First-principles data

r2SCAN meta-GGA run on Mg2NiCo2Se5 (P-4m2) finished: volume = 23 Å³ per atom
r2SCAN meta-GGA run on tetragonal spinel copper manganite finished: volume = 10 Å³ per atom [observed: CuMn2O4 (Fd-3m): volume = 10.25 Å³/atom (diffraction)]
r2SCAN meta-GGA run on L21 SnTiFe2 finished: volume = 14 Å³ per atom [observed: volume = 13.96 Å³/atom (diffraction)]
r2SCAN meta-GGA run on Mn2AsP (Pmmn) finished: volume = 16 Å³ per atom
r2SCAN meta-GGA run on ThMnSiO (P4/nmm) finished: volume = 17 Å³ per atom
r2SCAN meta-GGA run on TiP-type hafnium phosphide finished: volume = 18 Å³ per atom
r2SCAN meta-GGA run on half-Heusler MnNiSb (F-43m) finished: volume = 17 Å³ per atom [observed: volume = 17.29 Å³/atom (diffraction)]
DFT (PBE) run on Mn2CaSi2 (I4/mmm, no. 139) finished: volume = 16 Å³ per atom